DFT results

RbInSb in C2/m, monoclinic; r²SCAN+rVV10; volumetric mass density: 5.09 g cm⁻³; cohesive energy of the solid: 2.59 eV atom⁻¹
KNi3TeO8 in R-3, rhombohedral; r²SCAN+U; E_form: -1.18 eV atom⁻¹
Ag4Au4In in C2/m, monoclinic; r2SCAN; bulk modulus: 119 GPa
garnet-type Cd3Ga2Ge3O12; r2SCAN; shallow-donor binding energy in the hydrogenic effective-mass approximation: 32.62 meV; hydrogenic donor radius: 18.9 Å; static dielectric constant for point-charge screening: 11.6
TaOsIr in Pnma, orthorhombic; r2SCAN; bulk modulus: 275 GPa
Mn11Fe2Co25 in P-1, triclinic; r2SCAN; max. atomic moment: 3.35 μ_B; μ_0M_s: 2.34 T; unsigned degree of spin polarisation at E_F: 42 %; FM stabilisation energy against the most favourable competing order: 27 meV per magnetic atom
fluorite-type CuAl2; r2SCAN; V/N: 15.7 Å3/atom [observed: CuAl2 (I4/mcm): volume = 14.96 Å³/atom (diffraction)]
BaMgTe2 in Pnma, orthorhombic; r2SCAN; V/N: 37.0 Å3/atom
BaMg3GeBiI in P-3m1, trigonal; HSE06; calculated energy gap: 0.83 eV
Mg5Zn4O9 in C2/m; r2SCAN; V/N: 9.5 Å3/atom
CaYO2 in P4/mmm, tetragonal; r²SCAN+rVV10; rigidity modulus: 95 GPa; Young modulus: 233 GPa
HgCd3Nb4O14(21-1) in C2, monoclinic; r2SCAN; surface energy: 0.96 J m-2
TiV2Tc2 in I4/mmm, ion: V, by: vacancy, directions: 1; a learned potential (on structures that it relaxed and DFT didn't); diffusion barrier of vanadium vacancies along the easiest route, computed with a machine-learning force field (MLFF): 1.20 eV
Th4ZrAgIn2 in I4/mcm, (100) surface; r2SCAN; surface energy: 1.24 J m-2
Th2ZrO6(01-12) in P-3m1, trigonal; r2SCAN; surface energy: 1.02 J m-2
La3AlTiS7 in P63; r2SCAN (remark: the magnetic order is undecided); net magnetic moment μ: 0.17 Bohr magnetons per atom
B37N35 in Cm, monoclinic; r2SCAN; V/N: 9.3 Å3/atom
HfZr2N in Cmc2_1, orthorhombic; r2SCAN; rigidity modulus: 78 GPa; Young modulus: 198 GPa
MgHf2TiN4 in P4/mmm, tetragonal, element: N; r²SCAN, initial state alone; site-averaged N 1s BE (initial-state approximation): 396.72 eV; range of initial-state N 1s binding energies across sites: 0.78 eV
In8Ga3AlAs12 in P1; HSE06; calculated energy gap: 0.73 eV
Cu3PSe2S2 in Pmn2_1, orthorhombic; the study of doping limits (r²SCAN, against HSE06's band edges); p-type doping limit relative to the valence band maximum: -0.99 eV; n-type doping limit below the conduction band minimum: 1.00 eV
Ag2Te3O8 in P2_1/c, monoclinic; HSE06; calculated energy gap: 3.19 eV
Ta4BTe8 in Pbam; HSE06; calculated energy gap: 0.00 eV
Ca2DyTaO6 in P2_1/c, monoclinic; HSE06 (remark: 4f levels left out); calculated E_g^dir: 5.71 eV